Simulation summary

crystal	space group	case	method	theoretical E_g [eV]	expt.
lithium yttrium telluride LiYTe2	P-3m1	-	HSE06	1.78	-
cesium tin bromide	C2/m	-	r2SCAN+rVV10	1.82	-
potassium sodium hexafluorosilicate	P4/nmm	-	HSE06	9.47	-
intermetallic La2Cd3Pb3	Pmmm	-	r2SCAN	0.00	-
Tl2SnAs2O6	P-3m1	-	HSE06	3.39	-
spinel cadmium indium sulfide	-	start: r²SCAN	GW (G0W0@r2SCAN)	2.50	band gap = 2.2 eV (single crystal, 0 K, electrical measurements)
silver vanadium fluoride AgVF7	Imma	-	r2SCAN+U	0.93	-
potassium palladium oxide K2PdO2	Immm	start: r²SCAN	GW (G0W0@r2SCAN)	3.67	-
Li4HgP2	R-3m	-	r2SCAN	0.80	-
Mn2SeS	Pmmn	-	HSE06	2.05	-
LiBa4AsSe3	P63/mmc	-	HSE06	1.79	-
sodium calcium antimonide NaCaSb	P-62m	-	r2SCAN	1.33	-
Na2CeAs2	P-3m1	-	HSE06	1.17	-
SrAgSF	P4/nmm	-	HSEsol	2.27	-
potassium scandium indium sulfide KSc2InS4	P2/m	-	r2SCAN+rVV10	0.88	-
magnesium cadmium telluride Mg4CdTe5	R3m	-	HSE06	2.53	-
LiAlSiO4	I212121	-	r2SCAN	5.76	-
intermetallic GdPd6Pt	Fm-3m	-	r2SCAN	0.00	-
LaYOSe2	P21/m	start: r²SCAN	GW (G0W0@r2SCAN)	3.45	-
stannane	I-43m	-	rev-vdW-DF2	5.50	-
intermetallic BaMgZnBi2	P3m1	-	HSE06+D3	0.19	-
NaHfPS	R3m	-	HSE06	1.28	-
Na2PbHfSi2O8	P-3m1	-	HSE06	5.38	-
strontium tantalum vanadium oxide Sr2TaVO6	I4/m	-	r2SCAN+U	0.77	-
Ba2CdH6	I4/mmm	-	HSE06	2.18	-
cesium niobium selenide Cs3NbSe4	I-43m	-	HSE06	2.84	-
hafnium oxide	I4/m	-	HSE06	6.30	HfO2 (phase not stated): band gap = 5.6 eV (approximate, gate dielectric)
SrSnP2Se6	Pc	-	HSE06	2.22	-
LiV4O4F	P21/m	-	r2SCAN+U	2.44	-
rock-salt thallium chloride	Fm-3m	-	HSEsol	2.90	TlCl (cubic, Pm-3m): band gap = 3.2 eV
Eu3(BO3)(PO4)	R3m	-	r2SCAN+rVV10	0.00	-
rubidium metaphosphate	Pnma	-	HSE06	6.58	-